Computed values

formula  symmetry  case  experiment  method  remark  result
MoFeP2  P-3m1  -  -  MACE-MPA-0 (machine-learned potential)  -  Hill shear modulus 101.7 GPa; Young's modulus (Voigt–Reuss–Hill average) 264.0 GPa; single-crystal elastic constant C11 285.1 GPa; single-crystal elastic constant C12 178.5 GPa; single-crystal elastic constant C13 162.1 GPa; single-crystal elastic constant C33 410.7 GPa
MoSSe  -  free-standing 2D crystal  -  HSEsol  -  computed VBM–CBM gap 2.24 eV
Pb2MnN2  I4/mmm  -  -  LDA  -  near-Fermi-level density of states (DOS, window half-width ≈ 0.2 eV) 0.248 states/eV per atom; largest local magnetic moment (spin contribution) 3.496 μ_B
ZrS2  -  free-standing 2D crystal, uniaxial ε = -1.5% along the shortest lattice translation  -  LDA  -  mean nearest-neighbour distance 2.520 angstrom; thickness between the outermost atoms 2.901 angstrom; d_min(Zr–first shell) 2.520 angstrom; longest Zr bond length in the first coordination shell 2.531 angstrom; in-plane lateral strain 0.281 %
VW2Si6  C2/m  -  -  PET-OMat-S (machine-learned potential)  -  B0 198 GPa
Cu  I4/mmm  -  -  r2SCAN  doubtful: it includes the strain energy of another functional's geometry  energy relative to bcc -1.18 meV atom⁻¹
L12 Fe3Ga  -  -2.4% uniaxial deformation along [001]  -  PET-OMat-S (machine-learned potential)  without LO-TO splitting  ω_max(Γ) 281 cm^-1
SnSi2  Imma  -  -  PBEsol  -  cell volume per atom 24.3 Å³ per atom
Pd2NiB3  Cmcm  +2% uniaxial deformation along [010]  -  PBEsol  -  longest B bond length in the first coordination shell 1.817 angstrom; mean lateral strain ε_lat -0.771 %
Zr5SiN8  R-3m  at 10 GPa  -  LDA  doubtful  harmonic mean of the directional hole effective masses 0.580 m_0
SnMoCl4  P2/m  -  -  rev-vdW-DF2  -  near-Fermi-level density of states (DOS, window half-width ≈ 0.2 eV) 0.284 states/eV per atom; electron spin polarization in an energy window around EF -26.43 %; largest local magnetic moment (spin contribution) 1.740 μ_B
Hf2ZrTiN4  C2/m  +3% shear, axes [001] and [010]  -  SevenNet-0 (machine-learned potential)  -  E_strain 3.524 meV atom⁻¹; τ_shear 3.316 GPa
Sn2GeSi  R3m  -  -  PBEsol  -  lattice constant a 4.249 angstrom; unit-cell parameter c 21.34 angstrom; ρ_calc 5.049 g/cm³; mean nearest-neighbour distance 2.579 angstrom
Cr3TiN  R-3m  -  -  PBE  -  largest local magnetic moment (spin contribution) 0.867 μ_B
Ga5AlSb6  Cm  +5.4% shear, axes [010] and [100]  -  PBEsol  -  mean nearest-neighbour distance 2.640 angstrom; d_min(Al–first shell) 2.651 angstrom; longest Al bond length in the first coordination shell 2.672 angstrom
InAlSn4P2  P-6m2  -  -  SevenNet-0 (machine-learned potential)  -  single-crystal elastic constant C44 17.07 GPa
γ-TiCu  -  under 6 GPa  -  PBEsol  -  volume change -3.729 %
SnSb2Se2Te2  -  free-standing 2D crystal, +3.2% uniaxial strain along the shortest lattice vector, other dimensions fixed  -  RPBE  doubtful  valence band maximum below the vacuum level 4.59 eV
CdCl2  -  sheet, -1% biaxial strain in its plane  -  PW91  -  valence band maximum below the vacuum level 8.06 eV
Bh CoPt  P-6m2  -  CoPt (P4/mmm): volume = 13.34 Å³/atom (diffraction)  optB86b-vdW  -  cell volume per atom 13.4 Å³ per atom
MoWTe4  P-6m2  -  -  rev-vdW-DF2  doubtful  harmonic mean of the directional hole effective masses 1.427 m_0
HfTaC2  C2/m  P4/mmm order  -  PET-OMAD-S (machine-learned potential)  -  energy difference ΔE with respect to the Cm ordered configuration 13.71 meV atom⁻¹
macedonite (PbTiO3)  -  (110)-plane biaxial strain: -2%  -  mBJ  -  harmonic mean of the directional hole effective masses 0.554 m_0
CdCoO2  P4/mmm  -  -  RPBE  not the ground state  magnetic moment per atom 0.75 μ_B/atom
ZnFe2Se4  Fd-3m  -  -  MACE-MPA-0 (machine-learned potential)  -  Hill shear modulus 30.25 GPa; Young's modulus (Voigt–Reuss–Hill average) 77.58 GPa; single-crystal elastic constant C11 90.81 GPa; single-crystal elastic constant C12 43.79 GPa; single-crystal elastic constant C44 35.80 GPa; VRH Poisson's ratio 0.282
AuAl3  Fm-3m  fixed AuGa3 cell  -  PBE  -  mean nearest-neighbour distance 2.893 angstrom; mean bond length between the Al site and its 8 nearest neighbours 2.893 angstrom
Zn4S3Se  R3m  -  -  MS2  -  conduction-band effective mass 0.16 m_0
SnSiC2  P3m1  -  -  PBEsol  -  harmonic mean of the directional hole effective masses 0.477 m_0; Hill shear modulus 116.8 GPa; Young's modulus (Voigt–Reuss–Hill average) 284.9 GPa; single-crystal elastic constant C11 333.6 GPa; single-crystal elastic constant C12 96.47 GPa
HfTi3C4  P-43m  -  -  PBE  doubtful  harmonic mean of the directional hole effective masses 0.759 m_0
BaPbF6  R-3m  -  -  WC  doubtful: it includes the strain energy of another functional's geometry  ΔHf -2.74 eV atom⁻¹
Sr2ZrPbO6  P4/mmm  -  -  r2SCAN  doubtful: it includes the strain energy of another functional's geometry  ΔHf -2.68 eV atom⁻¹
Si  -  -  volume = 20.02 Å³/atom (diffraction)  PBE+SOC  -  cell volume per atom 20.7 Å³ per atom